Compound & Space group & System & Theory & Remark & Result & measured \\
\hline
AuCo₃(111) & Pm3̄m, No. 221 & 8.4 Å film & MACE-MPA-0 (machine-learned potential) & - & surface energy σ 1.43 J/m^2 & - \\
barium sulfide(112̄0) & P6₃/mmc, No. 194 & 8.7 Å film & r2SCAN meta-GGA & - & surface energy σ 0.64 J/m^2 & - \\
ThCr2Si2-type Rh₂BaAs₂ & - & - & DFT (PBEsol) & - & a 4.018 Å; c-axis lattice parameter 12.80 Å; density 7.923 g/cm³; mean nearest-neighbor separation 2.625 Å; minimum interatomic distance 2.438 Å & a = 4.053, c = 12.77 Å (tetragonal ThCr2Si2 type, single crystal X-ray diffraction) \\
hcp cadmium(0001) & - & 13.2 Å film & DFT-LDA & doubtful: the k-mesh, or the interpolation on it, may be too coarse & work function Φ 4.07 eV & Cd (hexagonal close-packed, P63/mmc): work function = 4.07 eV (photoelectric) \\
BeLiP(100) & P4/nmm, No. 129 & 3.6 Å film & PBE+D3(BJ) & - & computed lowest direct band-gap energy E_dir 1.839 eV & - \\
Sn₂HfS₆ & R3̄, No. 148 & 2D slab, 1 layer & PBE+D3(BJ) & - & ionization potential 6.80 eV & - \\
SiCO₄(110) & C222₁, No. 20 & 4.4 Å film & DFT (PBEsol) & - & surface energy σ 0.50 J/m^2 & - \\
ordered Zn₀.₇₅Cd₀.₂₅Cl₂ & R3̄m, No. 166 & 2D slab, 1 layer & r2SCAN+D3(BJ) & - & mean nearest-neighbor separation 2.483 Å; vertical distance between the top and bottom atoms 2.795 Å; a 7.228 Å & - \\
MnNa₃CPO₇ & P2₁/m, No. 11 & - & DFT (PBE) & - & electron effective mass 0.54 mₑ & - \\
α-vanadium pentoxide(010) & Pmmn, No. 59 & 5.8 Å film & DFT (PBEsol) & - & conduction band minimum below the vacuum level 5.07 eV & V2O5 (Pmmn): electron affinity = 6.46 eV \\
InGaAlN3 & P3m1 & (11-20) surface, 8.2 Å film & PET-OMat-S (machine-learned potential) & - & surface energy σ 1.43 J/m^2 & - \\
MoSSe & Pm, No. 6 & 2D slab, 1 layer & DFT-LDA & doubtful & ionization potential 6.12 eV & - \\
Mo2SSe2Te & P3m1 & neutral Se-on-Te antisite, 24-atom cell & HSEsol & - & computed maximum bandgap in the neighbourhood of the Fermi energy 0.885 eV; computed energy separation between the highest filled and lowest empty states 0.885 eV & - \\
Mo₃WS₃Se₅ & P3m1, No. 156 & neutral S on the Se site (site 5 of 5), 36-atom cell, from the pure elements & DFT (PBE) & doubtful: it includes the strain energy of another functional's geometry & E_form -0.55 eV & - \\
gold & - & (311)-oriented slab, about 9 Å thick, with Ag for the outermost Au & rev-vdW-DF2 & - & work function Φ 4.70 eV & - \\
body-centered tetragonal zinc oxide(100) & - & 8.3 Å film & DFT (PBEsol) & - & ionization potential 5.66 eV & ZnO (P63mc): ionisation energy = 7.82 eV (photoemission threshold) \\
MgCu2-type Al₂Sr & - & neutral interstitial Al, 24-atom cell, Al-rich & PET-OMat-S (machine-learned potential) & - & E_form 1.56 eV & - \\
AlY₂InN₄(112̄0) & P3m1, No. 156 & 3.6 Å film & RPBE & - & ionization potential 3.36 eV & - \\
SiAl₂(101̄0) & P3̄m1, No. 164 & 12.3 Å film & DFT (PBE) & - & surface energy σ 0.85 J/m^2 & - \\
β-molybdenum diboride & - & - & DFT (PBE) & - & electronic density of states near the Fermi level (within about 0.4 eV) 0.288 states/eV per atom & - \\
ordered Sn₀.₂₅Ge₀.₆₂₅Si₀.₁₂₅ & P3m1, No. 156 & - & DFT (PBE) & - & a 4.212 Å; c-axis lattice parameter 13.76 Å & - \\
SnMgCTe & R3m, No. 160 & - & PET-OMat-S (machine-learned potential) & - & volume per atom 23.5 A^3/atom & - \\
Ag2CuAl2 & C2/m & (001) surface, 13.9 Å film & DFT (PBE) & doubtful & electronic density of states near the Fermi level (within about 0.2 eV) 0.301 states/eV per atom & - \\
Al6C3SeS2 & P31m & (10-10) surface, 10.4 Å film & SevenNet-l3i5 (machine-learned potential) & - & surface energy σ 0.92 J/m^2 & - \\
Cu₂WTi & P4mm, No. 99 & - & PET-MAD-S 1.6 (machine-learned potential) & - & ΔE_mix vs. P4/nmm TiCu and P4/nmm WCu 41.80 meV atom⁻¹ & - \\
δ-dinickel silicide(010) & - & 3.7 Å film & DFT (PBEsol) & - & electronic density of states near the Fermi level (within about 0.2 eV) 0.980 states/eV per atom & - \\
PdSr₂O₃(010) & Immm, No. 71 & 7.9 Å film & DFT-LDA & doubtful: it includes the strain energy of another functional's geometry & surface energy σ 1.36 J/m^2 & - \\
Bi₂ScSbTe₆ & Cm, No. 8 & 2D slab, 2 layers & PBE+D3(BJ) & doubtful & conduction band minimum below the vacuum level 3.94 eV & - \\
TaHfSi & Amm2, No. 38 & Y on the Hf site (next to 6 Si and 4 Ta), 8.33% Y & DFT (PBE) & - & a 4.482 Å; b lattice parameter 3.530 Å; c-axis lattice parameter 13.45 Å; mean dopant–neighbour distance over the 10 closest atoms 2.962 Å; change in cell volume per atom 0.898 % & - \\
tetrataenite (FeNi) & - & (110) slab, 8.9 Å film & DFT-LDA & doubtful: it includes the strain energy of another functional's geometry & surface energy σ 3.00 J/m^2 & - \\
ordered Zr₁.₅Hf₁.₅N₄ & Imm2, No. 44 & - & DFT (PBE) & - & a 6.439 Å; b lattice parameter 6.465 Å; c-axis lattice parameter 9.125 Å & - \\
magnesium germanium nitride & P3m1, No. 156 & - & PET-OMat-S (machine-learned potential) & - & elastic stiffness coefficient c44 56.90 GPa & - \\